Calculated properties

A15 InNb3, Pb incorporated on the In sublattice (Pb_{In}), 1 out of 8; WC; density of states within about 0.4 eV of the Fermi level: 1.328 states/eV per atom
Cd3Mg2Se2Te3 in #119, Bi incorporated on the Mg sublattice (Bi_{Mg}), 1 out of 6; TM; net spin moment of the cell: 0.947 μB; largest spin moment on one atom: 0.290 μB
Zr2NiAl8 in P4/mmm, Co substituting for Ni, 1 in 4; HSE06; substitution energy: 0.4 eV
Ga3Al2P2As3 in C2; PBEsol; bulk modulus: 76 GPa
Sn3Pt2Sc3 in #189, (10-10) face, film thickness 12.8 Å; r2SCAN+SOC (remark: doubtful: it includes the strain energy of another functional's geometry); surface energy: 1.4 J/m²
Au5Pd3Nb in #44; PET-OMAD-S (machine-learned potential); transverse speed of sound in a polycrystal: 1.697 km/s; elastic Debye temperature: 226.0 K
La2MgGeO6 in #148, Ta incorporated on the Mg sublattice (Ta_{Mg}), 1 out of 4; SOGGA; net spin moment of the cell: 3 μB; largest spin moment on one atom: 1.387 μB
wolframite-type MoMgO4; PET-OMat-S (machine-learned potential); shear modulus (Hill average): 42.95 GPa; Young's modulus (Hill average): 115.7 GPa; Poisson's ratio (Hill average): 0.347
SnPbCdZnK4 in #8; PET-OMAD-S (machine-learned potential); bulk modulus: 14 GPa
AgCu4F8 in C2/m, neutral F vacancy (site 1 of 3), 26-atom cell; LDA; net spin moment of the cell: 4.953 μB; largest spin moment on one atom: 0.605 μB
Bi2Sb4S2Te7 in #156, Se incorporated on the Te sublattice (Se_{Te}) (site 5 of 7), 1 out of 21; HSE06+D3(BJ) (remark: doubtful: the cells may differ in a second way, such as a distortion that only some of them made, so their differences needn't come from the stated change); substitution energy: -0.2 eV
Al2InP3 in #9; EV93; calculated widest gap near the Fermi level: 2.161 eV; calculated gap between filled and empty levels: 2.161 eV
Be2SSe in P-4m2, As substituting for S, 1 in 16; PBEsol; net spin moment of the cell: 0.996 μB; largest spin moment on one atom: 0.234 μB
Sc2Si3 in #43; PBEsol; formation energy: -0.7 eV per atom
Pb2AlNaO6 in #146, Li incorporated on the Na sublattice (Li_{Na}), 1 out of 4; r²SCAN; lattice constant a: 5.377 Å; lattice constant c: 14.42 Å; mean distance from the doped site to its 6 nearest neighbours: 2.287 Å; change in volume per atom: -1.393 %
Gd3CuO6 in P-1, (110) surface, 8.8 Å film; PBEsol; ionization potential: 5.5 eV
VNb4TaC3 in #1, neutral C-site vacancy (v_{C}) (next to 4 Nb and 2 Ta), 36-site supercell, all Δμ = 0 relative to the elemental phases; MACE-MPA-0 (machine-learned potential); formation energy: 2.4 eV
V5Ba5O14 in #164, C incorporated on the O sublattice (C_{O}) (2-fold site), 1 out of 14; HSE06; density of states within about 0.4 eV of the Fermi level: 0.011 states/eV per atom; net spin moment of the cell: 5 μB; largest spin moment on one atom: 1.671 μB
Al2Ga3InN6 in #157, (10-10) face, film thickness 4.8 Å; LDA (remark: doubtful: it includes the strain energy of another functional's geometry); surface energy: 2.3 J/m²
SnPdBa in #198, (001) face, film thickness 10.6 Å; r²SCAN (remark: doubtful: it includes the strain energy of another functional's geometry); surface energy: 0.8 J/m²
Cu7Au5 in #12, neutral Cu-site vacancy (V_{Cu}) (site 4 of 4), in the gold-rich limit, using a cell of 36 atoms; r2SCAN+rVV10 (remark: doubtful: it includes the strain energy of another functional's geometry); formation energy: 0.9 eV
Al5In3PAs7 in #6, neutral In-site vacancy (V_{In}) (site 2 of 3), supercell of 32 atoms; r2SCAN+D4 (remark: doubtful: the moment doesn't fit the electron count, so bands are partly filled on this k-mesh); net spin moment of the cell: 0.889 μB; largest spin moment on one atom: 0.277 μB
Rh6Nb7 in #166; PBEsol; bulk modulus: 242 GPa
TaBiO4 in #2, Pd incorporated on the Ta sublattice (Pd_{Ta}) (site 1 of 2), 1 out of 4; DD-RSH-CAM (remark: doubtful); calculated widest gap near the Fermi level: 1.661 eV [experimental value: undoped TaBiO4 (P-1): band gap = 2.77 eV (powder, UV-visible diffuse reflectance)]